Mo1 N1 Ta1 [P4/nmm, tetragonal] by DFT-PBEsol (remark: without LO-TO splitting) => highest zone-center phonon frequency 600 cm⁻¹
FeNiSi2 [P4/mmm] by DFT-HSE06 (remark: without LO-TO splitting) => highest zone-center phonon frequency 364 cm⁻¹
Hg1 Na2 S2 [I4/mmm, tetragonal] by N12 (remark: without LO-TO splitting) => highest zone-center phonon frequency 373 cm⁻¹
Al2 Ga1 In1 N4 [I$\bar{4}$2m, tetragonal] by PET-OMat-S (machine-learned potential) (remark: without LO-TO splitting) => highest zone-center phonon frequency 644 cm⁻¹
MoSi2-type Cr$_2$Al, -2% uniaxial strain along [100] by DFT-HSE06 (remark: without LO-TO splitting) => highest zone-center phonon frequency 443 cm⁻¹
Cl2 Mn1 O2 Sr2 [I4/mmm, tetragonal], -1.6% uniaxial strain along [001] by PET-OMat-S (machine-learned potential) (remark: without LO-TO splitting) => highest zone-center phonon frequency 493 cm⁻¹
As1 Ba1 Ge1 Zn2 [I4mm, tetragonal] by SevenNet-0 (machine-learned potential) (remark: without LO-TO splitting) => highest zone-center phonon frequency 169 cm⁻¹
HgGaF4 [P-1] by rVV10 (remark: without LO-TO splitting) => highest zone-center phonon frequency 544 cm⁻¹
As1 F4 K1 [C2, monoclinic], +0.75% biaxial strain in the (001) plane by DFT-r2SCAN (remark: without LO-TO splitting) => highest zone-center phonon frequency 619 cm⁻¹
Bi2O2S [Pnnm] by BEEF-vdW (remark: without LO-TO splitting) => highest zone-center phonon frequency 510 cm⁻¹
Sn3Ge2S10 [P-3m1], -0.8% biaxial strain in the (0001) plane by rVV10 (remark: without LO-TO splitting) => highest zone-center phonon frequency 354 cm⁻¹
Ba4 Ge2 S7 Se1 [P1, triclinic], on the lattice of Ba4Si2SeS7 by DFT-r2SCAN (remark: without LO-TO splitting) => highest zone-center phonon frequency 408 cm⁻¹
Au1 Pd4 Sn1 [C2/m, monoclinic], -1.5% uniaxial strain along [001] by DFT-r2SCAN (remark: without LO-TO splitting) => highest zone-center phonon frequency 196 cm⁻¹
Al2 Ni1 Rh1 [Fm$\bar{3}$m, cubic] by DFT (LDA) (remark: without LO-TO splitting) => highest zone-center phonon frequency 342 cm⁻¹
Ag4 Pd4 Pt1 [I4/mmm, tetragonal], +2% uniaxial strain along [001] by PET-OMat-S (machine-learned potential) (remark: without LO-TO splitting) => highest zone-center phonon frequency 168 cm⁻¹
cubic LaOF [F$\bar{4}$3m, cubic] by PET-OMat-S (machine-learned potential) (remark: without LO-TO splitting) => highest zone-center phonon frequency 344 cm⁻¹
Be3 Hg1 S2 Te2 [R3m, rhombohedral] by DFT-PBEsol (remark: without LO-TO splitting) => highest zone-center phonon frequency 685 cm⁻¹
NbZr2C [Cmcm], +3% biaxial strain in the (010) plane by DFT-HSE06 (remark: without LO-TO splitting) => highest zone-center phonon frequency 478 cm⁻¹
Ni1 P1 Se1 [Pmn2$_1$, orthorhombic] by DFT-r2SCAN (remark: without LO-TO splitting) => highest zone-center phonon frequency 364 cm⁻¹
Mg1 S4 Se1 Zn4 [R3m, rhombohedral] by DFT-PBEsol (remark: without LO-TO splitting) => highest zone-center phonon frequency 386 cm⁻¹
Ge1 Nb2 [P$\bar{6}$2m, hexagonal] by DFT-HSE06 (remark: without LO-TO splitting) => highest zone-center phonon frequency 299 cm⁻¹
C3 Ge2 Sn5 [I$\bar{4}$m2, tetragonal] by DFT-r2SCAN (remark: without LO-TO splitting) => highest zone-center phonon frequency 532 cm⁻¹
Al2 Li1 Na1 Te4 [I$\bar{4}$, tetragonal] by PET-OMAD-S+D3(BJ) (machine-learned potential) (remark: without LO-TO splitting) => highest zone-center phonon frequency 338 cm⁻¹
Li2 Na1 Sb1 [R3m, rhombohedral] by DFT-PBEsol (remark: without LO-TO splitting) => highest zone-center phonon frequency 397 cm⁻¹
Cs1 K1 Na1 Sb1 [P$\bar{3}$m1, trigonal], -4.5% uniaxial strain along [11-20] by PET-OMat-S (machine-learned potential) (remark: without LO-TO splitting) => highest zone-center phonon frequency 161 cm⁻¹
Ba4 Ge1 S4 Se4 Si1 [Pm, monoclinic], +1.5% uniaxial strain along [010], other dimensions held by DFT-r2SCAN (remark: without LO-TO splitting) => highest zone-center phonon frequency 514 cm⁻¹
Ca1 Ge1 [Cmcm, orthorhombic], +3% biaxial strain in the (001) plane, other dimensions held by MACE-MPA-0 (machine-learned potential) (remark: without LO-TO splitting) => highest zone-center phonon frequency 191 cm⁻¹
delafossite PdCoO2 [R-3m], -0.75% uniaxial strain along [1-100] by MACE-MPA-0 (machine-learned potential) (remark: without LO-TO splitting) => highest zone-center phonon frequency 527 cm⁻¹ [experiment: unstrained PdCoO2 (delafossite, R-3m): highest zone-centre phonon 730 cm⁻¹ (single crystal)]
monoclinic NiP$_2$ [C2/c, monoclinic], +3% biaxial strain in the (010) plane, other dimensions held by GAM (remark: without LO-TO splitting) => highest zone-center phonon frequency 450 cm⁻¹
Be1 Cu1 Ga1 Se3 [Cm, monoclinic] by DFT-PBEsol (remark: without LO-TO splitting) => highest zone-center phonon frequency 515 cm⁻¹
ScGeS [P4/nmm] by DFT-r2SCAN (remark: without LO-TO splitting) => highest zone-center phonon frequency 296 cm⁻¹
Ag1 Pt2 Sn1 Sr1 [I$\bar{4}$m2, tetragonal] by DFT-PBEsol (remark: without LO-TO splitting) => highest zone-center phonon frequency 162 cm⁻¹